First-principles data

With DFT-r2SCAN, we obtain for delafossite PdCoO2 (R-3m) a mean atomic volume of 10.2 Å³ per atom.
With MACE-MPA-0 (machine-learned potential), we obtain for triclinic HZn2AsO5 (P-1) a mean atomic volume of 12.3 Å³ per atom. Experimentally, it has a volume of 11.64 Å³/atom (diffraction).
Calculations on monoclinic MgGeO3 (magnesium metagermanate) (C2/m) with DFT-PBEsol yield a mean atomic volume of 10.1 Å³ per atom. When MgGeO3 (C2/c) is measured, the volume is 10.88 Å³/atom (293 K, diffraction).
Calculations on cubic ordered GaSb0.75P0.25 (P-43m) with PET-OMat-S (machine-learned potential) yield a mean atomic volume of 27.6 Å³ per atom.
Calculations on monoclinic In2GaPAs2 (Cm) with DFT-PBEsol yield a mean atomic volume of 25.3 Å³ per atom.
Calculations on diamond cubic elemental tin with GFN1-xTB (tight binding) yield a mean atomic volume of 34.4 Å³ per atom. Measurements on it find a volume of 34.19 Å³/atom (diffraction).
With PET-OMAD-S+D3(BJ) (machine-learned potential), we obtain for monoclinic In2ScGaAl4N8 (Cm) a mean atomic volume of 12.0 Å³ per atom.
With PET-MAD-S 1.6 (machine-learned potential), we obtain for Li3PS4 (I-42m) a mean atomic volume of 19.5 Å³ per atom.
Calculations on orthorhombic Cs2AgInBr3Cl3 (Fmm2) with DFT-PBEsol yield a mean atomic volume of 30.2 Å³ per atom.
Calculations on trigonal NiSi2 (nickel disilicide) (P-3m1) with DFT-PBEsol yield a mean atomic volume of 12.4 Å³ per atom. In the lab, NiSi2 (Fm-3m) shows a volume of 13.17 Å³/atom (diffraction).
Calculations on orthorhombic In3NAs2 (Imm2) with DFT-PBEsol yield a mean atomic volume of 23.2 Å³ per atom.
Calculations on MgZn2O3 (Ama2) with DFT-PBE yield a mean atomic volume of 15.0 Å³ per atom.
Calculations on monoclinic Pb2Ge2SeS2Te3 (Cm) with PET-MAD-S 1.6 (machine-learned potential) yield a mean atomic volume of 29.3 Å³ per atom.
With PET-MAD-S 1.6 (machine-learned potential), we obtain for orthorhombic InGa2P3 (Cmc21) a mean atomic volume of 22.0 Å³ per atom.
Calculations on orthorhombic ordered Sn0.75Si0.25O2 (Cmmm) with rigid-ion Morse (force field) yield a mean atomic volume of 11.0 Å³ per atom.
With PET-OMat-S (machine-learned potential), we obtain for tetragonal MnFe2Co (P4mm) a mean atomic volume of 11.4 Å³ per atom.